{"formula": "hexagonal LaY2", "sg": "P-6m2", "xc": "PBE+SOC", "density of states within about 0.4 eV of the Fermi level [states/eV per atom]": 1.682}
{"formula": "orthorhombic NaLi5MnCl8", "sg": "Immm", "xc": "RPBE", "net magnetic moment [μB per atom]": 0.33}
{"formula": "monoclinic ordered Hf0.5Ti0.5O2", "sg": "P21/c", "case": "(001) surface, 10.4-Å-thick slab", "xc": "DFT (LDA)", "remark": "doubtful: it includes the strain energy of another functional's geometry", "surface energy [J/m²]": 1.43}
{"formula": "monoclinic TiSiN2O", "sg": "Cc", "xc": "MACE-MPA-0+D3(BJ) (machine-learned potential)", "remark": "doubtful: it relaxed to a cell whose proportions differ from the given one's by over 8%", "elastic Debye temperature [K]": 580.4}
{"formula": "monoclinic RuPtNi2Si4", "sg": "Pm", "xc": "DFT-PBEsol", "volume [Å³ per atom]": 13.0}
{"formula": "rhombohedral ordered WSe0.25S1.75", "sg": "R3m", "case": "isolated sheet, number of layers: 1", "xc": "DFT (LDA)", "remark": "doubtful", "electron affinity [eV]": 4.12}
{"formula": "hexagonal ordered GaTe0.5Se0.5", "sg": "P63mc", "case": "isolated sheet, 2 monolayers", "xc": "r2SCAN+D3(BJ)", "remark": "doubtful", "electron affinity [eV]": 3.65}
{"formula": "MnRh", "sg": "Pm-3m", "case": "(110) surface, 8.5 Å film", "xc": "DFT-PBEsol", "net magnetic moment [μB per atom]": 2.00}
{"formula": "beta-gallia", "sg": "C2/m", "case": "(100) surface, 17.9-Å-thick slab", "xc": "DFT-PBEsol", "computed band gap [eV]": 2.20, "measured": "bulk Ga2O3 (β, C2/m): optical gap 4.7 eV (single crystal, (100) face, UV transmission)"}
{"formula": "rhombohedral Zn2PBr", "sg": "R3m", "case": "As_P, +1% biaxial strain in the (0001) plane (indexed on the ordered cell), 1 in 7", "xc": "vdW-DF", "remark": "doubtful: it includes the strain energy of another functional's geometry", "substitution energy [eV]": 0.43}
{"formula": "orthorhombic LiAgF2", "sg": "Pmn21", "case": "(100) surface, 6.3-Å-thick slab", "xc": "rSCAN", "remark": "doubtful: it includes the strain energy of another functional's geometry", "surface energy [J/m²]": 0.39}
{"formula": "trigonal La2O3 (lanthanum(III) oxide)", "sg": "P-3m1", "case": "(0001) surface, 5.9-Å-thick slab", "xc": "DFT-r2SCAN", "surface energy [J/m²]": 0.80}
{"formula": "trigonal PtSeTe", "sg": "P3m1", "case": "(11-20) surface, 3.9-Å-thick slab", "xc": "DFT-r2SCAN", "remark": "doubtful: it includes the strain energy of another functional's geometry", "surface energy [J/m²]": 0.60}
{"formula": "3R-MoS2", "sg": "R3m", "case": "sheet, 3 layers", "xc": "PBE+D3(BJ)", "cleavage energy [J/m²]": 0.55}
{"formula": "wurtzite carborundum", "case": "(10-10) surface, hydrogen-terminated film, 10.6 Å thick", "xc": "HSE06@PBE", "electron affinity [eV]": 1.87}
{"formula": "BiSb3Te6", "sg": "Pm", "xc": "HSEsol", "computed band gap [eV]": 0.21, "measured": "BiSb3Te6 (alloy, R-3m): band gap 0.17 eV (FTIR absorption edge)"}
{"formula": "rhombohedral RbLuSe2", "sg": "R-3m", "case": "As_Se, site fraction 1/14", "xc": "DFT-PBE", "lattice constant a [Å]": 4.181, "lattice constant c [Å]": 23.86, "mean distance from the doped site to its 3 nearest neighbours [Å]": 2.847, "change in volume per atom [%]": 0.471}
{"formula": "monoclinic ordered Co2Hf0.5Zr0.5Si2", "sg": "C2/m", "case": "(010) surface, 7.4-Å-thick slab", "xc": "RPBE", "remark": "doubtful: it includes the strain energy of another functional's geometry", "surface energy [J/m²]": 2.53}
{"formula": "hexagonal ZrWC2", "sg": "P-6m2", "case": "(11-20) surface, 6.1-Å-thick slab", "xc": "DFT-PBEsol", "surface energy [J/m²]": 2.69}
{"formula": "TiVO4", "sg": "Cm", "xc": "DFT-r2SCAN", "computed band gap [eV]": 0.55}
{"formula": "NiAs-type chromium(II) telluride", "xc": "DFT-PBEsol", "net magnetic moment [μB per atom]": 1.70, "measured": "saturation moment per atom 1.25 μB"}
{"formula": "CrP", "sg": "P63/mmc", "case": "(11-20) surface, 9.1 Å film", "xc": "DFT (LDA)", "remark": "doubtful", "work function [eV]": 4.90}
{"formula": "AuScO2", "sg": "R-3m", "case": "Pb substituting for Sc, 1 in 7", "xc": "DFT-PBEsol", "largest spin moment on one atom [μB]": 0.094}
{"formula": "hexagonal TiN (titanium(III) nitride)", "sg": "P63/mmc", "case": "(10-10) surface, 10.1-Å-thick slab", "xc": "DFT-r2SCAN", "density of states within about 0.2 eV of the Fermi level [states/eV per atom]": 0.395}